DFT results

KBaBiCl6 in No. 163 by r2SCAN+rVV10 => volumetric mass density 3.27 g/cm^3, signed distance to the hull of all other phases (positive above) 89 meV atom⁻¹, cohesive energy (E_coh) 3.53 eV atom⁻¹
CaLu4Au5 in No. 63 by DFT (r2SCAN) => G-modulus 25 GPa, Young's modulus (Y) 69 GPa
AgCrSe2 in P63mc by DFT (r2SCAN) => cell volume per atom 21 Å³/atom [expt.: AgCrSe2 (R3m): volume 20.66 Å³/atom (4 K, diffraction)]
KCoS2 in No. 15 by r2SCAN+rVV10 => E_f -0.8 eV atom⁻¹
pyrochroite Mn(OH)2 in No. 164 by hybrid DFT (HSE06) => calculated Eg^dir 3.36 eV
Mn7O8 in No. 225 by DFT (r2SCAN) => volumetric mass density 5.11 g/cm^3, cohesive energy (E_coh) 4.95 eV atom⁻¹
PbZrO4 in No. 13 by DFT (r2SCAN) => calculated Eg^dir 2.43 eV
TlCdZrF7 in Cmcm by DFT (r2SCAN) => volumetric mass density 5.58 g/cm^3, signed distance to the hull of all other phases (positive above) 2 meV atom⁻¹, cohesive energy (E_coh) 4.69 eV atom⁻¹
HfGeO4 in No. 63 by DFT (PBE) => cell volume per atom 14 Å³/atom [expt.: HfGeO4 (I41/a): volume 10.34 Å³/atom (diffraction)]
CeNiBN in No. 129 by DFT (r2SCAN) => B0 165 GPa
PbGeTe2 in No. 160 by DFT (PBE) => net magnetic moment μ 0.0 μB per atom
Mn2Cr3MoO8 in R-3m by r2SCAN+U (remark: the magnetic order is undecided) => largest atom-resolved magnetic moment 4.04 μB, saturation magnetization 0.45 T, FM stabilisation energy against the most favourable competing order -49.4 meV per magnetic atom
Y3Mg2Sn3 in No. 193 by DFT (r2SCAN) => net magnetic moment μ 0.1 μB per atom
CaAu2F8 in No. 87 by hybrid DFT (HSE06) => calculated Eg^dir 3.93 eV
MgPdPtCu in No. 216 by DFT (r2SCAN) => volumetric mass density 11.35 g/cm^3, cohesive energy (E_coh) 4.36 eV atom⁻¹, density of states at the Fermi energy 0.19 per eV per atom
GdV3Te6 in No. 2 by r2SCAN+rVV10 => E_f -0.8 eV atom⁻¹
BaCeAc3O7 in No. 160 by DFT (r2SCAN) => E_f -3.5 eV atom⁻¹
KBiO3 in R-3 by DFT (PBE) => E_f -1.2 eV atom⁻¹
Tl4SnS4 in P-421c by DFT (r2SCAN) => net magnetic moment μ 0.0 μB per atom
Ta4Rh5Sb5 in No. 82, share: 10 by HSE06 with 10% exact exchange => energy gap Eg from HSE06 with a mixing parameter of 10% 1.20 eV
Cs3Cr3Hg4Sb5 in Amm2 by DFT (r2SCAN) => volumetric mass density 6.43 g/cm^3, signed distance to the hull of all other phases (positive above) 137 meV atom⁻¹, cohesive energy (E_coh) 2.01 eV atom⁻¹, density of states at the Fermi energy 0.63 per eV per atom
OsO2 in P21/c by DFT (PBEsol) => volumetric mass density 11.93 g/cm^3, density of states at the Fermi energy 0.50 per eV per atom [expt.: OsO2 (tetragonal, P42/mnm): density 11.37 g/cm³ (294 K)]
Re2MnB2 in No. 127 by DFT (r2SCAN) => calculated energy gap 0.0 eV
Sc2IrCu in No. 225 by DFT (r2SCAN) => E_f -0.7 eV atom⁻¹
FeO(OH) in No. 160 by r2SCAN+U+rVV10 => calculated Eg^dir 2.59 eV
Ra2BiO3I in No. 4 by r2SCAN+rVV10 => cell volume per atom 26 Å³/atom
MgZrN2 in No. 166 by DFT (PBE) => E_f -1.4 eV atom⁻¹
FeOsAs4 in No. 18 by DFT (r2SCAN) => E_f -0.2 eV atom⁻¹
PbMnO3 in Fd-3m by r2SCAN+rVV10 => E_f -1.7 eV atom⁻¹
Ca2Ni6Cu in R-3m by DFT (PBE) => E_f -0.2 eV atom⁻¹
NaYF4 in No. 31 by DFT (PBE) => volumetric mass density 3.94 g/cm^3, signed distance to the hull of all other phases (positive above) 18 meV atom⁻¹, cohesive energy (E_coh) 5.32 eV atom⁻¹ [expt.: NaYF4 (β, fluorite structure, Fm-3m): density 3.87 g/cm³ (298 K)]
ScRu4Si3 in No. 229 by DFT (r2SCAN) => net magnetic moment μ 0.0 μB per atom